SCAN+rVV10 run on Ni2CuAl [P4/mmm] finished: formation energy = -0.45 eV per atom [observed: Ni2CuAl (alloy, Pm-3m): formation enthalpy -0.4032 eV/atom (high-temperature direct reaction calorimetry)]
PET-OMat-S (machine-learned potential) run on TaMnNiRh [I-4m2], constrained to the TaMnIrRh lattice (remark: doubtful: it relaxed to a cell whose proportions differ from the given one's by over 8%) finished: Hill-averaged shear modulus G_H = 48.04 GPa, Hill-averaged Young's modulus = 129.2 GPa, ν_VRH = 0.345, polycrystalline longitudinal sound velocity = 4.300 km s⁻¹, transverse wave speed c_T in a polycrystalline solid = 2.093 km s⁻¹, Debye characteristic temperature from elastic data = 283.6 K
r²SCAN run on Pb2ZnS2Se [Cmc21], under biaxial strain of -1.5% in the (001) plane finished: lattice constant a = 11.85 angstrom, cell parameter along the b axis = 9.090 angstrom, c = 6.336 angstrom, mass per unit volume = 6.065 g/cm3, mean nearest-neighbour distance = 2.460 angstrom, minimum first-shell distance around Pb = 2.658 angstrom
rMS-RPBEl run on AsOF [P21] (remark: doubtful: it includes the strain energy of another functional's geometry) finished: formation energy = -1.47 eV per atom
rVV10 run on TiP4 [Cmmm] finished: K_0 = 96 GPa
MN12-SX run on MoRh [P4/mmm], under biaxial strain of -1.6% in the (001) plane finished: calculated VBM–CBM gap = 0.00 eV [observed: unstrained MoRh (phase not stated): band gap 0 eV (a metal, no gap)]
rev-vdW-DF2 run on Pd2Ga3 [P63/mmc] finished: density of states within about 0.2 eV of the Fermi energy = 0.369 states/eV per atom
BEEF-vdW run on Ni3Sb2 [Ibam] finished: density of states within about 0.2 eV of the Fermi energy = 0.497 states/eV per atom
r2SCAN0 run on SrPb2Br6 [R-3m], on the lattice of CaPb2Br6 finished: calculated E_g (direct) = 4.431 eV
SCAN run on MgTiRh4Zn2 [P4/mmm], +3.6% shear strain between [100] and [001] finished: density of states within about 0.2 eV of the Fermi energy = 0.351 states/eV per atom
SevenNet-l3i5 (machine-learned potential) run on BeCd5Se6 [P3m1] finished: formation energy = -0.59 eV per atom
r²SCAN run on In2Ga2BAs5 [C2] finished: formation energy = -0.18 eV per atom
r²SCAN run on Ir8Ni [I4/mmm] finished: lattice constant a = 8.090 angstrom, c = 3.816 angstrom, mass per unit volume = 21.23 g/cm3, mean nearest-neighbour distance = 2.691 angstrom, minimum first-shell distance around Ni = 2.693 angstrom, longest Ni bond length in the first coordination shell = 2.701 angstrom
GAM run on MgHF [P4/nmm] finished: formation energy = -1.54 eV per atom
r²SCAN run on La4CuO7 [C2/m], at a pressure of 5 GPa finished: longest La bond length in the first coordination shell = 2.805 angstrom, ΔV/V = -3.620 %
PBEsol+DMFT run on Fe9Al2In [P-3m1] finished: highest long-lived on-site d-electron moment in the paramagnetic (PM) phase = 1.706 Bohr magnetons, largest instantaneous d-electron local moment = 2.280 Bohr magnetons
SevenNet-l3i5 (machine-learned potential) run on Zr6O3N [R32], ordering with R32 symmetry, 0% of pairs unlike finished: mean atomic volume = 14.5 A^3/atom
r2SCAN+D3(BJ) run on TaNb2MoS8 [P-6m2], +1.5% uniaxial deformation along [1-100] finished: average transverse strain = -0.314 %
SCAN run on α-manganese sulfate, under biaxial strain of -2.4% in the (001) plane finished: highest spin magnetic moment among all atomic sites = 4.598 Bohr magnetons [observed: unstrained MnSO4 (orthorhombic, Cmcm): ordered moment 4.8 μB (for Mn, 4.2 K)]
PET-OMat-S (machine-learned potential) run on CuGa4MnSe8 [R3m] finished: elastic tensor component C44 = 18.64 GPa, ν_VRH = 0.349, polycrystalline longitudinal sound velocity = 4.028 km s⁻¹, transverse wave speed c_T in a polycrystalline solid = 1.938 km s⁻¹, Debye characteristic temperature from elastic data = 231.1 K
r²SCAN run on Hf2Ti2Al3 [P6/mmm], +3% uniaxial deformation along [1-100], cell otherwise fixed finished: density of states within about 0.2 eV of the Fermi energy = 0.439 states/eV per atom, strain energy = 11.45 meV per atom, uniaxial stress σ (positive in tension) = 7.005 GPa
PET-OMat-S (machine-learned potential) run on FeCoPd5 [R3m] finished: K_0 = 156 GPa
optB88-vdW run on zirconium monosilicide [Cmmm] finished: mean atomic volume = 18.6 A^3/atom [observed: ZrSi (Cmcm): volume 17.49 Å³/atom (diffraction)]
OFR2 run on MnCo7 [Fm-3m] finished: density of states within about 0.2 eV of the Fermi energy = 1.105 states/eV per atom, spin polarisation near the Fermi level = -28.34 %, highest spin magnetic moment among all atomic sites = 2.710 Bohr magnetons
rigid-ion Morse (force field) run on calcium titanate-type magnesium aluminate, under biaxial strain of +3.6% in the (001) plane finished: strain energy = 28.96 meV per atom, average in-plane stress (tensile positive) = 14.22 GPa
OFR2 run on Mg2Hg2ZnTe5 [R3m], ordering with R3m symmetry, 12% of pairs unlike (remark: doubtful: it includes the strain energy of another functional's geometry) finished: formation energy = -0.51 eV per atom
r²SCAN run on In2GaAlN4 [Amm2], +0.5% uniaxial deformation along [100] finished: median ħω of optical transitions = 6.648 eV, strain energy = 0.191 meV per atom, uniaxial stress σ (positive in tension) = 1.093 GPa
rSCAN run on VCu8 [I4/mmm] finished: density of states within about 0.2 eV of the Fermi energy = 0.472 states/eV per atom, spin polarisation near the Fermi level = 24.01 %, highest spin magnetic moment among all atomic sites = 2.131 Bohr magnetons
r2SCAN+rVV10 run on Tl2MnSiS4 [I-42m] finished: net spin moment = 0.00 μB per atom
GGA-PBEsol run on LaPtInO6 [P312] finished: calculated VBM–CBM gap = 0.00 eV
GGA-PBEsol run on Y2AuZn [Fm-3m] finished: density of states within about 0.2 eV of the Fermi energy = 0.716 states/eV per atom, average Fermi velocity = 4.136 10⁵ m/s, Hill-averaged shear modulus G_H = 34.00 GPa, Hill-averaged Young's modulus = 89.63 GPa, elastic tensor component C11 = 115.9 GPa, elastic tensor component C12 = 65.28 GPa
r²SCAN run on Cd7S5SeTe [R3m] finished: mass per unit volume = 6.272 g/cm3, mean nearest-neighbour distance = 2.766 angstrom, lattice constant a = 3.940 angstrom, c = 68.16 angstrom, avg. NN distance at the Cd site (6 neighbors) = 2.797 angstrom